DFT results

At the DFT (LDA) level, CoFeCrSi (F-43m, #216) (20 GPa) (remark: doubtful) shows a cell volume per atom of 9.8 A^3/atom. According to DFT-PBE, GaAlCu2S4 (I-4, #82) has a cell volume per atom of 19.0 A^3/atom. According to optB88-vdW, MgCN2 (R-3m, #166) has an electron effective mass m* of 0.92 m_e. According to PET-OMat-S (machine-learned potential), TiBaO3 (C2221, #20) (+0.5% uniaxial deformation along [001]) has a cell volume per atom of 13.9 A^3/atom. In the lab, unstrained TiBaO3 (R3m) shows a volume of 12.84 Å³/atom (diffraction). According to DFT-PBE, MnLiS2 (R-3m, #166) ((10-10) plane strained biaxially by -0.75%) (remark: not the ground state) has a cell volume per atom of 16.1 A^3/atom. According to DFT-PBE, a 2D form of BiAsSTe2 (lattice parameters set to BiSbSTe2 values) (remark: doubtful) has an electron affinity χ of 4.68 eV. According to DFT-PBE, TaSi2 (Fddd) has a cell volume per atom of 14.8 A^3/atom. Experiment gives TaSi2 (P6422) a volume of 14.47 Å³/atom (diffraction). At the SevenNet-l3i5 (machine-learned potential) level, Ni3CoGe8 (P4/mmm, #123) shows a bulk modulus of 101 GPa. According to MS2, Al2Y2ScN5 (R3m, #160) (lattice parameters set to ScIn2Al2N5 values) has an electron effective mass m* of 0.34 m_e. At the revTPSS level, Al2Ni7Si2 (P-6m2, #187) (remark: doubtful: it includes the strain energy of another functional's geometry) shows a formation energy per atom of -0.50 eV atom⁻¹. According to PET-MAD-S 1.6 (machine-learned potential), Al5InP3As3 (Cm, #8) has a Debye temperature from elastic wave velocities of 396.7 K. According to Vashishta (force field), alpha-cristobalite SiO2 (P41212, #92) (6 GPa) (remark: doubtful: it relaxed to a cell whose proportions differ from the given one's by over 8%; without LO-TO splitting) has an ω_max(Γ) of 667 cm⁻¹. Measurements on SiO2 (P41212) at ambient pressure find a highest zone-centre phonon of 1196 cm⁻¹ (powder, infrared spectroscopy). At the DFT-r2SCAN level, FeMnBa2O6 (P4/mmm, #123) shows a net spin moment of 0.70 Bohr magnetons per atom. At the DFT (LDA) level, PbHgS2 (P3m1) (remark: without LO-TO splitting) shows an ω_max(Γ) of 278 cm⁻¹. At the DFT-r2SCAN level, CSi5 (I-4m2, #119) (sheared by +1.5% between the [100] and [001] axes) shows a near-Fermi-level density of states (DOS, window half-width ≈ 0.2 eV) of 0.039 states/eV per atom. According to DFT-PBEsol, AlN (-1.2% uniaxial deformation along [0001]) has a total energy per atom referenced to zero strain of 1.474 meV per atom and a σ_uniaxial (tensile > 0) of -3.618 GPa. According to DFT-PBEsol, CsCl-type AlRh has a near-Fermi-level density of states (DOS, window half-width ≈ 0.2 eV) of 0.266 states/eV per atom, a Fermi velocity averaged over the Fermi surface of 5.735 10⁵ m/s, a polarization-averaged intraband plasma energy of 4.934 eV and an orientation-averaged ρλ product of 16.91 10⁻¹⁶ Ω m². According to DFT-PBE, SnMgSTe (P4/mmm, #123) (2 GPa) has a ΔV/V_0 of -3.673 %. At the PBE+U level, ilmenite-type SnMnO3 (sheared by +2.25% between the [11-20] and [0001] axes) (remark: not the ground state) shows a net spin moment of 1.00 Bohr magnetons per atom. According to DFT-PBEsol, Sn2ZrHfPb4O12 (Amm2, #38) has an electron effective mass m* of 0.34 m_e. According to SevenNet-l3i5 (machine-learned potential), Zr2NaScO6 (I-42m, #121) has a cell volume per atom of 13.0 A^3/atom. At the PET-OMat-S (machine-learned potential) level, Sn3Lu5 (P63/mcm, #193) shows a formation energy per atom of -0.68 eV atom⁻¹. According to DFT-r2SCAN, ordered Hf0.6Zr0.4N (R-3m, #166) (+1% uniaxial deformation along [1-100]) has a near-Fermi-level density of states (DOS, window half-width ≈ 0.2 eV) of 0.319 states/eV per atom, a total energy per atom referenced to zero strain of 1.225 meV per atom and a σ_uniaxial (tensile > 0) of 3.555 GPa. According to PW91, Al2GaAsSb2 (Pm, #6) (sheared by +0.75% between the [010] and [100] axes) has a theoretical smallest direct gap of 0.354 eV.